Calculated properties

| Compound | Symmetry | System | observed | Theory | Atomic volume [Å3/atom] |
|---|---|---|---|---|---|
| AlN (aluminum nitride) | - | [112̄0] axis strained uniaxially by -0.75% | unstrained AlN (P63mc): volume = 10.43 Å³/atom (diffraction) | PBE | 10.6 |
| PbGe₉ | Imm2 | - | - | PBEsol | 24.5 |
| Ge₂SiN₄ | Cc | (001) plane strained biaxially by -1% | - | PET-OMat-S (machine-learned potential) | 10.8 |
| Be3VO4 | Pm-3m | - | - | PBEsol | 7.3 |
| AlW₂N | P6₃/mmc | (112̄0) plane strained biaxially by -1% | - | PET-OMat-S (machine-learned potential) | 12.8 |
| rorisite (CaFCl) | - | - | volume = 17.23 Å³/atom (diffraction) | PBE | 17.8 |
| LiTi8O13 | R-3 | at 8 GPa | - | PBEsol | 10.3 |
| Li2TaNbO6 | R3 | - | - | SevenNet-l3i5+D3(BJ) (machine-learned potential) | 10.7 |
| FeMnBa₂F₈ | P2₁/m | - | - | PBE+U | 16.5 |
| hexagonal close-packed nickel | - | initial structure: hcp | Ni (Fm-3m): volume = 10.94 Å³/atom (293 K, diffraction) | PET-OMat-S (machine-learned potential) | 10.8 |
| Hg₃Cu₂Pt₃ | P4mm | (001) plane strained biaxially by +1% | - | PBEsol | 16.3 |
| Cd₂AgCCl | Pmm2 | P4mm ordering | - | r²SCAN | 18.5 |
| CsMgF3 | Pm-3m | - | - | r²SCAN | 14.8 |
| Sn₃BaO₄ | Cm | - | - | rev-vdW-DF2 | 18.5 |
| RuPbO₃ | Imma | - | - | PET-OMat-S (machine-learned potential) | 12.6 |
| ordered GaSe₀.₅S₀.₅ | P3̄m1 | P3̄m1-ordered, unlike-pair fraction 0% | - | PBE+D3(BJ) | 23.2 |
| NiCo₂Fe | R3̄m | - | - | PET-OMat-S (machine-learned potential) | 11.0 |
| ordered Ta₀.₅Nb₀.₅P | P6̄m2 | - | - | r²SCAN+rVV10 | 15.8 |
| VWN2 | Imm2 | -2% biaxial strain in the (010) plane | - | PET-OMAD-S (machine-learned potential) | 9.0 |
| ordered MgCdSi₀.₅Ge₀.₅O₄ | Imm2 | - | - | MACE-MPA-0 (machine-learned potential) | 11.4 |
| MoCr₂O₆ | Aea2 | - | - | PBE+U | 12.6 |
| CuFe | P4/mmm | - | - | WC | 11.4 |
| cubic tungsten trioxide | - | (001) plane strained biaxially by +1% | unstrained WO3 (P21/c): volume = 13.24 Å³/atom (diffraction) | PET-OMAD-S (machine-learned potential) | 14.0 |
| SnGeO4 | Cmmm | +3% uniaxial strain along [001] | - | LDA | 10.6 |